First-principles data

| Formula | Space group | System | Theory | Remark | Result | experimental value |
|---|---|---|---|---|---|---|
| chalcopyrite BeGeN2 | - | (001) plane strained biaxially by +2.4%, remaining dimensions unchanged | DFT-HSE06 | - | theoretical bandgap energy 4.39 eV | unstrained BeGeN2 (Pmc21): band gap = 4.9 eV (powder, diffuse reflectance) |
| hexagonal Ti3Sc | P63/mmc | - | DFT-PBEsol | - | theoretical bandgap energy 0.00 eV | - |
| RhPtZnIn | Pmmm | - | DFT-HSE06 | - | frequency of the lowest Γ-point optical mode (negative values denote imaginary frequencies) 100.4 cm-1 | - |
| 1T-VS2 | - | under uniaxial strain of +1.2% in the [11-20] direction | DFT (LDA) | - | mean density of states in a window of roughly ±0.2 eV centred on EF 0.675 states/eV per atom; average band velocity magnitude at EF 3.461 10⁵ m/s; highest spin magnetic moment among all atomic sites 0.000 μ_B | - |
| monoclinic ordered Pb2MgS1.5Se1.5 | C2/m | - | DFT-HSE06 | - | formation energy per atom -0.83 eV/atom | - |
| SrPdPt2O6 | Cmmm | +4.5% biaxial strain in the (100) plane, other dimensions held | DFT-HSE06 | doubtful | theoretical bandgap energy 1.13 eV | - |
| monoclinic Zr4Hf2B3C | C2 | - | DFT-PBEsol | doubtful: it relaxed to a cell whose proportions differ from the given one's by over 8% | bulk modulus B 145 GPa | - |
| tetragonal SnCo2Ti | I4/mmm | - | DFT-r2SCAN | - | a-axis lattice constant 4.282 Å; lattice constant c 6.058 Å; ρ 8.505 g/cm³; ⟨dNN⟩ 2.622 Å; mean nearest-neighbour (NN) distance of titanium for a coordination number of 8 2.623 Å | SnCo2Ti (AlCu2Mn type, Fm-3m): density = 8.49 g/cm³ (X-ray density) |
| trigonal Ga5AlPBi5 | P3m1 | - | DFT-r2SCAN | - | V/N 30.0 Å³ per atom | - |
| TiSb2O6F2 | P-3 | - | DFT-r2SCAN | doubtful | effective mass of electrons 1.42 mₑ | - |
| stannite-type CdCu2SiTe4 | - | biaxial ε∥ = +1%, (110) plane | DFT-HSE06 | - | V/N 28.6 Å³ per atom | - |
| orthorhombic VGaO4 | Cmcm | - | DFT-r2SCAN | - | static k value 10.4 | - |
| Ba2MnZn2As2O2 | I4/mmm | +1% biaxial strain in the (001) plane | PET-OMat-S (machine-learned potential) | without LO-TO splitting | highest phonon wavenumber at q = 0 (without LO–TO splitting) 388 cm-1 | - |
| WMoS3Se | P3m1 | +3.6% uniaxial strain along [0001], other dimensions held | GFN1-xTB (tight binding) | doubtful: it relaxed to a cell whose proportions differ from the given one's by over 8% | elastic strain energy 5.053 meV/atom; σ_uniaxial (tensile > 0) 2.248 GPa | - |
| CaAlGa3 | I-4m2 | - | DFT-PBEsol | - | formation energy per atom -0.37 eV/atom | - |
| Ti2SiSn | I-4m2 | - | DFT-PBEsol | - | elastic-constant Debye temperature TD 439.4 K | - |
| chalcopyrite SnZnSb2 | - | under uniaxial strain of -2% in the [110] direction | DFT-PBEsol | - | elastic strain energy 2.529 meV/atom; σ_uniaxial (tensile > 0) -1.363 GPa | - |
| NaCl-type ZnS | - | - | DFT-HSE06 | - | theoretical smallest valence-to-conduction band gap at the same k-point 3.408 eV | ZnS (zinc blende, F-43m): band gap = 3.7 eV |
| orthorhombic YNaSeTe | I212121 | - | HSEsol | - | theoretical bandgap energy 3.01 eV | - |
| rhombohedral ordered AlP0.5As0.25Sb0.25 | R3m | biaxial ε∥ = +3%, (0001) plane | DFT (LDA) | - | theoretical smallest valence-to-conduction band gap at the same k-point 0.582 eV | - |
| tetragonal Sn2La4Ca2PN | I4/mmm | - | DFT-HSE06 | - | V/N 29.1 Å³ per atom | - |
| orthorhombic ordered Sc0.25Al0.75N | Amm2 | biaxial ε∥ = +1%, (010) plane | DFT-PBEsol | - | theoretical bandgap energy 2.80 eV | - |
| monoclinic SnZnO3 | C2/m | - | DFT (LDA) | doubtful | harmonic mean of the directional hole effective masses 2.687 mₑ | - |
| trigonal Mn2CaAs2 | P-3m1 | biaxial ε∥ = +1%, (0001) plane | DFT-PBEsol | not the ground state | net magnetization 0.90 μB per atom | - |